Computed values

At the PBEsol level, As1 Cl1 Cu2 [P3m1] shows an average volume per atom of 16.6 Å^3/atom.
At the r2SCAN level, Mg1 S1 Se1 Te4 Zn5 [Pm] shows an average volume per atom of 26.6 Å^3/atom.
According to HSE06, Cs2 Ge1 Pb1 Sn1 Te4 [Cm] has an average volume per atom of 39.3 Å^3/atom.
According to PBEsol, Ce1 Ge1 Ti1 [I4/mmm] has an average volume per atom of 20.8 Å^3/atom.
According to rigid-ion Morse (force field), Ba1 O7 Si2 Zn2 [Cmcm] (remark: doubtful: it relaxed to a cell whose proportions differ from the given one's by over 8%) has an average volume per atom of 13.5 Å^3/atom. In the lab, Ba1 O7 Si2 Zn2 (Cmc21) shows a volume of 13.93 Å³/atom (diffraction).
At the HSE06 level, Bi1 Cu1 Pd1 Se3 [P212121] shows an average volume per atom of 23.6 Å^3/atom. In experiments on it, the volume is 22.66 Å³/atom (diffraction).
According to PET-OMat-S (machine-learned potential), VPd3 [Pm-3m] has an average volume per atom of 14.8 Å^3/atom. Measurements on VPd3 (I4/mmm) find a volume of 14.34 Å³/atom (diffraction).
According to HISS, La2 Ni1 Pt1 Zn4 [Amm2] has an average volume per atom of 19.7 Å^3/atom.
At the optPBE-vdW level, Ho1 I1 S1 [Pmmn] shows an average volume per atom of 35.0 Å^3/atom.
At the PBEsol level, Ba1 Ga5 [P6/mmm] shows an average volume per atom of 21.7 Å^3/atom.
At the MACE-MPA-0+D3(BJ) (machine-learned potential) level, CrN2 [P-6m2] shows an average volume per atom of 7.8 Å^3/atom.
At the SevenNet-0 (machine-learned potential) level, Cd2 Nb1 O7 Ta1 [Cm] shows an average volume per atom of 16.3 Å^3/atom.